First-principles data

monoclinic barium nitride (BaN2) (C2/m) was studied in r2SCAN+D3, where its maximum local moment m_max equals 0.30 Bohr magnetons, its saturation magnetization equals 0.00 T and its energetic preference for ferromagnetism over the lowest-lying alternative ordering equals -43 meV per magnetic atom.
Within DFT-PBEsol, Nb12AlSiSb2 (Fm-3) is found to have a density of 8.46 g/cc and a N(EF) of 1.31 per eV per atom.
AgNbO3 (Ima2) was studied in DFT (r2SCAN), where its V/N equals 12.3 Å^3/atom. Experimentally, AgNbO3 (Pbcm) has a volume of 12.15 Å³/atom (292 K, diffraction).
orthorhombic Li3PTe3Zn3 (Cmc21) was studied in hybrid DFT (HSE06), where its total magnetic moment per atom equals 0.00 μB per atom.